Calculated properties

tolbachite (copper(II) chloride) by r2SCAN+D3 -> lattice parameter a 6.800 Å, unit-cell edge length b 3.288 Å, length of lattice vector c 6.571 Å, lattice angle β 119.31 degrees [experiment: a = 6.897, b = 3.296, c = 6.816 Å (monoclinic layered, 293 K, x-ray powder diffraction, on the paper's own axes)]
lutetium monosilicide [Cmcm, no. 63] by r2SCAN+rVV10 -> lattice parameter a 4.122 Å, unit-cell edge length b 10.200 Å, length of lattice vector c 3.740 Å [experiment: a = 4.15, c = 3.75 Å (on the paper's own axes)]
K2CrO4 [Pnma] by BLYP (remark: it relaxed far from the starting structure) -> volume per atom 18.9 Å3/atom [experiment: volume = 16.84 Å³/atom (diffraction)]
trirutile zinc antimonate by LDA -> formation energy per atom -1.72 eV per atom
zinc-blende CdTe [F-43m] by PET-OMAD, harmonic, on a structure that the potential relaxed and DFT didn't -> TO phonon frequency at Γ 143 1/cm [experiment: zone-centre TO phonon = 140 cm⁻¹ (cubic)]
B2 TiNi [Pm-3m] by HSE06 -> Ti spin moment 0.69 μ_B, Ni spin moment 1.20 μ_B
alpha-cesium chloride [Pm-3m, no. 221] by r2SCAN+rVV10 -> bulk modulus K 21 GPa [experiment: bulk modulus = 18 GPa (CsCl structure, 298 K, adiabatic)]
Th3Si2 [P4/mbm, no. 127] by optB86b-vdW -> formation energy per atom -0.67 eV per atom [experiment: formation enthalpy = -279.6 kJ/mol (298 K)]
Cs2MgGe3Se8 [P212121, no. 19] by RPBE (remark: it relaxed far from the starting structure) -> formation energy per atom -0.72 eV per atom
Co2FeGa [Fm-3m, no. 225] by RPBE -> Co spin moment 1.24 μ_B, Fe spin moment 2.82 μ_B
zincochromite (zinc chromite) by PBE+D3 -> calculated smallest direct band-gap energy E_g,dir 1.66 eV
alunite (KAl3(SO4)2(OH)6) by vdW-DF-cx -> elastic stiffness constant C33 70.7 GPa, elastic stiffness constant C44 46.1 GPa, elastic stiffness constant C66 69.6 GPa
rhombohedral sulfur [R-3, no. 148] by OFR2 -> lattice parameter a 10.694 Å, length of lattice vector c 4.304 Å [experiment: a = 10.818, c = 4.28 Å (rhombohedral, S6 rings, 298 K, X-ray diffraction)]
K3CdB5O10 [P21/c, no. 14] by vdW-DF3-opt2 -> lattice parameter a 7.489 Å, unit-cell edge length b 18.786 Å, length of lattice vector c 8.373 Å, lattice angle β 120.14 degrees
sodium chloride by r2SCAN0 -> static dielectric constant 5.5 [experiment: static permittivity = 5.9 (halite, at 1 MHz)]
RbC8 [Fddd] by r2SCAN -> longitudinal velocity of sound 8.98 km s⁻¹, speed of sound (shear) 5.40 km s⁻¹, Debye characteristic temperature 350 K [experiment: Debye temperature = 361.9 K (calorimetric, low-temperature calorimetry)]
rock-salt lithium iodide, on the r2SCAN+rVV10 structure by r2SCAN with spin-orbit coupling, by independent particles and with the shift to HSE06's gap, where absorption reaches 1 per μm (remark: by direct transitions alone, 0.12 eV above the indirect gap) -> calculated optical gap 5.09 eV [experiment: band gap = 6.1 eV (NaCl structure)]
half-Heusler titanium cobalt antimonide by r2SCAN+D3 -> total magnetic moment per atom 0.00 Bohr magnetons per atom
cubic perovskite rubidium cobalt fluoride by PBEsol -> volume per atom 13.7 Å3/atom
rock-salt europium selenide [Fm-3m, no. 225] by r2SCANh -> lattice parameter a 6.177 Å [experiment: a = 6.195 Å]
B2 YIr [Pm-3m] by vdW-DF2 -> Ir spin moment 0.00 μ_B
indium antimonide, on the r2SCAN+rVV10 structure by G₀W₀@r2SCAN -> calculated bandgap 0.32 eV [experiment: band gap = 0.17 eV (ZnS type, 298 K)]
Ba5In4Te4S7 [Imm2, no. 44], on the r2SCAN+rVV10 structure by G₀W₀@r2SCAN -> calculated smallest direct band-gap energy E_g,dir 2.58 eV [experiment: band gap = 2.13 eV (optical absorption edge)]
wolframite-type magnesium tungstate [P2/c, no. 13] by vdW-DF3-opt2, under hydrostatic pressure -> bulk modulus K 142 GPa [experiment: bulk modulus = 160 GPa (wolframite, powder, high-pressure x-ray diffraction)]